Computed values

At the GFN1-xTB (tight binding) level, Al7N2P3As2 (space group R3m) shows a mean atomic volume of 19.0 Å³/atom. At the AM05 level, purple plague (AuAl2) (space group Fm-3m) shows a mean atomic volume of 18.0 Å³/atom. As measured, it has a volume of 18.00 Å³/atom (diffraction). At the DFT-r2SCAN level, HfAl2F8 (space group C2/m) (-1% biaxial strain in the (010) plane) shows a mean atomic volume of 13.0 Å³/atom. At the DFT-PBEsol level, CuAl2O4 (space group P-42m) shows a mean atomic volume of 11.7 Å³/atom. Experiment gives CuAl2O4 (Fd-3m) a volume of 9.33 Å³/atom (diffraction). According to SevenNet-l3i5 (machine-learned potential), SrIn2SnO6 (space group R-3) (+1% biaxial strain in the (0001) plane) has a mean atomic volume of 16.4 Å³/atom. At the MACE-MPA-0 (machine-learned potential) level, Lu2Cu2SrPbTe6 (space group Amm2) shows a mean atomic volume of 29.2 Å³/atom. According to r2SCAN+rVV10, SnS (space group Pmn21) has a mean atomic volume of 24.1 Å³/atom. Experimentally, SnS (Pnma) has a volume of 24.54 Å³/atom (diffraction). At the PET-OMAD-S (machine-learned potential) level, Pb3SSe2 (space group C2/c) shows a mean atomic volume of 27.5 Å³/atom. According to DFT-r2SCAN, Y3Tl (space group Pm-3m) has a mean atomic volume of 28.7 Å³/atom. At the DFT-PBEsol level, SiSe2 (space group I-42d) (at 6 GPa) shows a mean atomic volume of 21.3 Å³/atom. Measurements on SiSe2 (Ibam) at ambient pressure find a volume of 28.28 Å³/atom (diffraction). At the MACE-MPA-0 (machine-learned potential) level, HgAlN3O6 (space group R3) shows a mean atomic volume of 24.5 Å³/atom. At the GFN1-xTB (tight binding) level, 2H-NbS2 (space group P6_3/mmc) (remark: doubtful: it relaxed to a cell whose proportions differ from the given one's by over 8%) shows a mean atomic volume of 15.6 Å³/atom. According to r2SCAN+rVV10, Pb2SeTe (space group Pmn2_1) has a mean atomic volume of 31.9 Å³/atom. At the DFT-r2SCAN level, Na3SbTe4 (space group Cmmm) shows a mean atomic volume of 30.7 Å³/atom. According to DFT-r2SCAN, Cr2Pd3Pt5 (space group Pm) (spins ferromagnetic) has a mean atomic volume of 14.9 Å³/atom. According to DFT-r2SCAN, CdZn4S2Se3 (space group R3m) (+2.4% biaxial strain in the (0001) plane) has a mean atomic volume of 23.3 Å³/atom.